Comparing methods with experiment: volume

Ba3Ta6Si4O26 (P-62m)
- measured: 13.98 Å³/atom (diffraction)
- measured: 13.91 Å³/atom (diffraction)
- calculated, BEEF-vdW: 14.45 Å³/atom
- calculated, HSE06 hybrid DFT: 14.04 Å³/atom
- calculated, r2SCAN meta-GGA: 14.02 Å³/atom

orthorhombic Co2C
- measured: 9.38 Å³/atom (diffraction)
- calculated, DFT (PBE): 9.39 Å³/atom

HfPdSi (Pnma)
- measured: 16.05 Å³/atom (diffraction)
- calculated, DFT (PBE): 16.3 Å³/atom
- calculated, AM05: 15.73 Å³/atom
- calculated, DFT-LDA: 15.42 Å³/atom
- calculated, DFT (PBEsol): 15.73 Å³/atom
- calculated, HSE06 hybrid DFT: 16.05 Å³/atom
- calculated, SevenNet-l3i5+D3(BJ) (machine-learned potential): 15.8 Å³/atom
- calculated, CHGNet 0.3.0 (machine-learned potential): 16.27 Å³/atom
- calculated, r2SCAN meta-GGA: 16 Å³/atom

Eu2Ge2Se5 (P21/c)
- measured: 26.07 Å³/atom (diffraction)
- calculated, r2SCAN+rVV10: 25.56 Å³/atom